AlSc3O6 [R-3, #148] by r²SCANh -> calculated electronic band gap 5.96 eV
Pd6MoTh [P63/mmc, #194] by r2SCAN -> formation energy -0.44 eV per atom
Nb2Fe5O12 [P1, #1] by r²SCAN+U (remark: the magnetic order is undecided) -> net magnetization 0.00 μ_B/atom
HgAg2O2 [C2/c, #15] by r²SCAN+rVV10 -> bulk elastic modulus 55 GPa
Cu2SrAg4O8 [I4/mmm, #139] by r2SCAN (remark: the magnetic order is undecided) -> maximum local moment m_max 0.25 Bohr magnetons, magnetisation μ_0M 0.05 T, Fermi-level spin polarization magnitude 6 %, FM stabilisation energy against the most favourable competing order -2 meV per magnetic atom
Ta2Ir [I4/mcm] by PBE -> density 17.42 g cm⁻³, formation energy ΔE_cp relative to the most competing phases 97 meV per atom, cohesive energy (E_coh) 8.29 eV per atom, density of states at the Fermi level 0.87 per eV per atom
AgAlBr4 [P-42c] by HSE06 -> calculated electronic band gap 4.37 eV
Ga3Co8Ta5 [Pm-3m, #221] by r2SCAN -> formation energy -0.29 eV per atom
Ca3Si2B12 [Cmmm, #65] by r2SCAN -> bulk elastic modulus 134 GPa
Rh6NaGe4 [P-6m2, #187] by r2SCAN -> volume 15.3 Å3/atom
In2SiH2Te2 [Imm2] by r2SCAN -> volume 27.4 Å3/atom
CrF2 [Pbam, #55] by r²SCAN+U -> volume 13.6 Å3/atom; vs measured: CrF2 (P21/c): volume = 12.96 Å³/atom (diffraction)